DFT results

revPBE+D3 run on phenacite-type lithium orthomolybdate finished: longitudinal elastic wave velocity = 4.73 km/s, transverse sound velocity = 2.32 km/s, Debye characteristic temperature = 322 K
revPBE+D3 run on orthorhombic diantimony trisulfide finished: longitudinal elastic wave velocity = 3.81 km/s, transverse sound velocity = 2.21 km/s, Debye characteristic temperature = 255 K; vs observed: Debye temperature 310 K (orthorhombic)
OFR2 run on B1 lead monosulfide finished: longitudinal elastic wave velocity = 3.70 km/s, transverse sound velocity = 2.07 km/s, Debye characteristic temperature = 223 K; vs observed: longitudinal speed of sound 3.649 km/s (295 K, Voigt-Reuss-Hill average of measured elastic constants), transverse speed of sound 2.049 km/s (295 K, Voigt-Reuss-Hill average of measured elastic constants), Debye temperature 227 K (200 K, calorimetric)
DFT (r2SCAN) run on CuInTe2 [I-42d] finished: longitudinal elastic wave velocity = 3.63 km/s, transverse sound velocity = 1.92 km/s, Debye characteristic temperature = 203 K; vs observed: longitudinal speed of sound 3.516 km/s (polycrystal, 295 K, ultrasonic pulse-echo), transverse speed of sound 1.853 km/s (polycrystal, 295 K, ultrasonic pulse-echo), Debye temperature 191.4 K (low-temperature limit)
MS2 run on Y3Ga5O12 [Ia-3d] finished: longitudinal elastic wave velocity = 7.02 km/s, transverse sound velocity = 3.84 km/s, Debye characteristic temperature = 562 K; vs observed: Debye temperature 585 K (garnet, from elastic constants)
revTPSS run on thiospinel V2CuS4 finished: longitudinal elastic wave velocity = 5.82 km/s, transverse sound velocity = 2.78 km/s, Debye characteristic temperature = 364 K
DFT (LDA) run on rutile-type chromium(IV) oxide finished: longitudinal elastic wave velocity = 9.30 km/s, transverse sound velocity = 4.88 km/s, Debye characteristic temperature = 764 K
BEEF-vdW run on Re2Cd2O7 [Fd-3m] finished: longitudinal elastic wave velocity = 5.54 km/s, transverse sound velocity = 3.00 km/s, Debye characteristic temperature = 427 K; vs observed: Debye temperature 458 K
DFT (LDA) run on TBCCO-2212 (Tl2Ba2CaCu2O8) [I4/mmm] finished: longitudinal elastic wave velocity = 4.80 km/s, transverse sound velocity = 2.61 km/s, Debye characteristic temperature = 359 K; vs observed: Debye temperature 254 K (Tl-2212, polycrystal, calorimetric, low-temperature limit, low-temperature specific heat)
optB86b-vdW run on rock-salt RbI [Fm-3m] finished: longitudinal elastic wave velocity = 2.32 km/s, transverse sound velocity = 1.25 km/s, Debye characteristic temperature = 103 K; vs observed: longitudinal speed of sound 2.24 km/s (B1, polycrystal), transverse speed of sound 1.16 km/s (B1, polycrystal), Debye temperature 100.8 K (NaCl structure, from elastic constants)
PBE+U run on C1b NiMnSb finished: longitudinal elastic wave velocity = 4.55 km/s, transverse sound velocity = 2.46 km/s, Debye characteristic temperature = 310 K; vs observed: Debye temperature 312 K (bulk, from wave vector dependent scattering, inelastic neutron scattering)
rVV10 run on YAB (yttrium aluminium borate) [R32] finished: longitudinal elastic wave velocity = 9.17 km/s, transverse sound velocity = 4.91 km/s, Debye characteristic temperature = 767 K; vs observed: Debye temperature 820 K (calorimetric, approximate value, from 1.5-25 K data, specific heat)
revPBE+D3 run on hafnium indium carbide MAX phase finished: longitudinal elastic wave velocity = 4.89 km/s, transverse sound velocity = 2.98 km/s, Debye characteristic temperature = 379 K; vs observed: Debye temperature 330 K (211 MAX phase, calorimetric)
vdW-DF-cx run on Al20Ti2La [Fd-3m] finished: longitudinal elastic wave velocity = 7.28 km/s, transverse sound velocity = 4.42 km/s, Debye characteristic temperature = 563 K
optB88-vdW run on chalcopyrite zinc tin diarsenide finished: longitudinal elastic wave velocity = 4.21 km/s, transverse sound velocity = 2.38 km/s, Debye characteristic temperature = 264 K; vs observed: transverse speed of sound 2.49 km/s, Debye temperature 271 K (from data near 4 K, thermal conductivity)
BEEF-vdW run on Er3Al5O12 garnet finished: longitudinal elastic wave velocity = 7.10 km/s, transverse sound velocity = 4.13 km/s, Debye characteristic temperature = 613 K; vs observed: Debye temperature 630 K
BEEF-vdW run on CsCl-type InPd finished: longitudinal elastic wave velocity = 3.61 km/s, transverse sound velocity = 1.61 km/s, Debye characteristic temperature = 202 K
DFT (r2SCAN) run on Ba2Cu3O4Cl2 [I4/mmm] finished: longitudinal elastic wave velocity = 4.44 km/s, transverse sound velocity = 2.38 km/s, Debye characteristic temperature = 273 K
vdW-DF-cx run on Nb2CAs MAX phase [P63/mmc] finished: longitudinal elastic wave velocity = 6.99 km/s, transverse sound velocity = 4.00 km/s, Debye characteristic temperature = 544 K; vs observed: Debye temperature 520 K (211 MAX phase, calorimetric)
rev-vdW-DF2 run on tetragonal thallium monoselenide finished: longitudinal elastic wave velocity = 2.31 km/s, transverse sound velocity = 1.27 km/s, Debye characteristic temperature = 136 K; vs observed: Debye temperature 180 K (tetragonal)
RPBE run on iron trigallide (FeGa3) [P4_2/mnm] finished: longitudinal elastic wave velocity = 5.19 km/s, transverse sound velocity = 3.08 km/s, Debye characteristic temperature = 396 K; vs observed: Debye temperature 382 K (single crystal, calorimetric, T^3 term of heat capacity below 3 K)
vdW-DF3-opt2 run on spinel manganese thiochromite [Fd-3m] finished: longitudinal elastic wave velocity = 5.77 km/s, transverse sound velocity = 2.98 km/s, Debye characteristic temperature = 381 K
BLYP run on zinc-blende gallium monophosphide finished: longitudinal elastic wave velocity = 5.85 km/s, transverse sound velocity = 3.60 km/s, Debye characteristic temperature = 420 K; vs observed: longitudinal speed of sound 6.32 km/s (298 K), transverse speed of sound 3.75 km/s, Debye temperature 450 K (zincblende, 0 K)
RPBE run on TaPbSe2 [P-6m2] finished: longitudinal elastic wave velocity = 3.05 km/s, transverse sound velocity = 1.59 km/s, Debye characteristic temperature = 168 K; vs observed: Debye temperature 144 K (single crystal, calorimetric, low-temperature heat capacity)
DFT (LDA) run on α-stannous sulfide finished: longitudinal elastic wave velocity = 3.82 km/s, transverse sound velocity = 2.22 km/s, Debye characteristic temperature = 254 K; vs observed: longitudinal speed of sound 3715 m/s (ultrasonic pulse echo), transverse speed of sound 1701 m/s (ultrasonic pulse echo), Debye temperature 270 K (orthorhombic, 80 K)
DFT (PBE) run on Na2Ti2As2O [I4/mmm] finished: longitudinal elastic wave velocity = 5.31 km/s, transverse sound velocity = 3.08 km/s, Debye characteristic temperature = 377 K
r²SCAN+D3 run on lutetium nickel borocarbide (LuNi2B2C) [I4/mmm] finished: longitudinal elastic wave velocity = 6.07 km/s, transverse sound velocity = 3.12 km/s, Debye characteristic temperature = 472 K; vs observed: Debye temperature 360 K (calorimetric, specific heat)
DFT (LDA) run on naquite (iron monosilicide) finished: longitudinal elastic wave velocity = 8.31 km/s, transverse sound velocity = 4.86 km/s, Debye characteristic temperature = 733 K; vs observed: Debye temperature 680 K (single crystal, from elastic constants, from measured low-temperature elastic constants)
optB88-vdW run on cubic perovskite barium iridium trioxide finished: longitudinal elastic wave velocity = 5.25 km/s, transverse sound velocity = 2.67 km/s, Debye characteristic temperature = 376 K; vs observed: BaIrO3 (3C): Debye temperature 335 K (calorimetric, low-temperature specific heat)
MS2 run on alpha-caesium chloride finished: longitudinal elastic wave velocity = 2.79 km/s, transverse sound velocity = 1.60 km/s, Debye characteristic temperature = 160 K; vs observed: longitudinal speed of sound 2.809 km/s (CsCl type, 298 K, Hill average from single-crystal constants, ultrasonic pulse), transverse speed of sound 1.576 km/s (CsCl type, 293 K, Hill average from single-crystal constants, ultrasonic pulse), Debye temperature 174 K (CsCl structure, calorimetric, near 0 K, low-temperature specific heat)
DFT (r2SCAN) run on CoLaGe3 [I4mm] finished: longitudinal elastic wave velocity = 4.92 km/s, transverse sound velocity = 2.82 km/s, Debye characteristic temperature = 352 K
revPBE+D3 run on hexagonal rhenium diboride finished: longitudinal elastic wave velocity = 7.63 km/s, transverse sound velocity = 4.77 km/s, Debye characteristic temperature = 751 K; vs observed: Debye temperature 738 K (polycrystal, 300 K, from elastic constants, resonant ultrasound spectroscopy)